Simulation summary

Task: estimate the DFT-r2SCAN result for In4AlAs3Sb2 [R3m].
Answer: calculated band gap 0.00 eV

Q: What does PET-OMAD-S+D3(BJ) (machine-learned potential) give for orthorhombic BiN2F5 [Immm] (+1.2% shear strain between [010] and [100])?
A: The strain-induced change in total energy is 0.059 meV/atom and the shear stress is 0.052 GPa.

Task: estimate the PET-OMat-S (machine-learned potential) result for trigonal MgBeZn4Se6 [P3m1].
Answer: elastic stiffness coefficient c44 22.53 GPa, isotropic Poisson ratio (VRH) 0.295, longitudinal wave speed cL in a polycrystal 4.419 km s⁻¹, transverse acoustic velocity vT in polycrystalline form 2.383 km s⁻¹ and Debye temperature ΘD from the average sound velocity 278.0 K

Q: What does DFT-HSE06 give for ilmenite-type LiNbO3 [R-3]?
A: The lowest optical phonon frequency at Γ (imaginary shown as negative) is 170.7 cm⁻¹.

Q: What does DFT-PBEsol give for trigonal CsInCdBr6 [P312]?
A: The elastic stiffness coefficient c33 is 14.80 GPa, the elastic stiffness coefficient c44 is 5.13 GPa, the isotropic Poisson ratio (VRH) is 0.338, the longitudinal wave speed cL in a polycrystal is 2.248 km s⁻¹, the transverse acoustic velocity vT in polycrystalline form is 1.113 km s⁻¹ and the Debye temperature ΘD from the average sound velocity is 110.3 K.

Task: estimate the v2-sregTM result for trigonal AuGeBi [P3m1].
Answer: DOS near EF (about ±0.2 eV) 0.457 states/eV per atom and mean carrier speed at the Fermi energy 10.93 10⁵ m/s

Q: What does SG4 give for tetragonal ordered Hf2Ge0.5Si0.5 [I422]?
A: The calculated band gap is 0.00 eV.

Q: What does WC give for VRuNiAu [Pmmm]?
A: The magnetic moment is 0.07 Bohr magnetons per atom.

Q: What does DFT-HSE06 give for tetragonal ordered CdS0.25Se0.25Te0.5 [I-42m]?
A: The average volume per atom is 31.1 Å3/atom.

Q: What does DFT-PBEsol give for tetragonal Sr2RuRhGe2 [P-4m2]?
A: The DOS near EF (about ±0.2 eV) is 0.572 states/eV per atom, the G_VRH is 35.09 GPa, the E_VRH is 84.14 GPa, the elastic stiffness coefficient c11 is 146.4 GPa, the elastic stiffness coefficient c12 is 46.42 GPa and the elastic stiffness coefficient c13 is 27.50 GPa.

Q: What does DFT-r2SCAN give for rhombohedral BeZn4SSe4 [R3m]?
A: The calculated minimum vertical band gap is 2.244 eV.

Q: What does DFT-HSE06 give for rhombohedral HfZrMoN2 [R3m]?
A: The DOS near EF (about ±0.2 eV) is 0.345 states/eV per atom.

Q: What does DFT (LDA) give for rhombohedral RbCO3 [R-3c] (-3.6% biaxial strain in the (11-20) plane, other dimensions held) (remark: doubtful: the average over energy may be far from the value at the Fermi level itself, and can even change the other way)?
A: The DOS near EF (about ±0.2 eV) is 1.086 states/eV per atom.

Task: estimate the PET-MAD-S 1.6+D3(BJ) (machine-learned potential) result for monoclinic ordered Cd0.4Hg0.6S0.2Te0.8 [Cm] (-2.4% uniaxial strain along [010], other dimensions held).
Answer: lowest optical phonon frequency at Γ (imaginary shown as negative) 18.77 cm⁻¹

Task: estimate the DFT-PBEsol result for rhombohedral ordered Ga0.4Al0.6P [R3m] (at 4 GPa).
Answer: average volume per atom 19.5 Å3/atom

Task: estimate the DFT-HSE06 result for SrBe2N2 [I4/mcm] (on the lattice of BaBe2N2).
Answer: calculated minimum vertical band gap 2.042 eV

Task: estimate the DFT-PBEsol result for FeSn [Cmmm].
Answer: average volume per atom 17.1 Å3/atom
As measured, FeSn (P6/mmm) has a volume of 18.15 Å³/atom (diffraction).

Task: estimate the HSE06+D3(BJ) result for As2Se3 [C2/m] (-3% uniaxial strain along [100]).
Answer: calculated minimum vertical band gap 0.975 eV, strain-induced change in total energy 4.019 meV/atom and applied uniaxial stress (σ > 0 for tension) -2.122 GPa
In experiments on unstrained As2Se3 (phase not stated), the smallest direct gap is 2.0 eV (single crystal, 300 K, optical absorption).

Q: What does PET-OMAD-S (machine-learned potential) give for tetragonal Hf2ZnCu [P4/mmm]?
A: The average volume per atom is 16.9 Å3/atom.

Task: estimate the DFT-r2SCAN result for GaAl2P3 [Imm2] (+2% uniaxial strain along [100]) (remark: without LO-TO splitting).
Answer: maximum zone-center phonon frequency (no LO-TO splitting) 445 cm⁻¹

Task: estimate the DFT (LDA) result for Ta2Nb2V2AsP5 [Cm] (remark: doubtful: it includes the strain energy of another functional's geometry).
Answer: mixing energy relative to Ta2Nb4AsP5 and Ta2V4AsP5 in the Cm structure 13.95 meV/atom

Task: estimate the rVV10 result for rhombohedral InSe [R-3m].
Answer: average volume per atom 31.0 Å3/atom

Q: What does DFT-r2SCAN give for rhombohedral RbAgF2 [R-3m]?
A: The average volume per atom is 24.7 Å3/atom.

Task: estimate the DFT-HSE06 result for rock-salt ZnO [Fm-3m] (+1.5% uniaxial strain along [001], other dimensions held).
Answer: calculated band gap 2.52 eV
Experiment gives unstrained ZnO (hexagonal, P63mc) a band gap of 3.35 eV.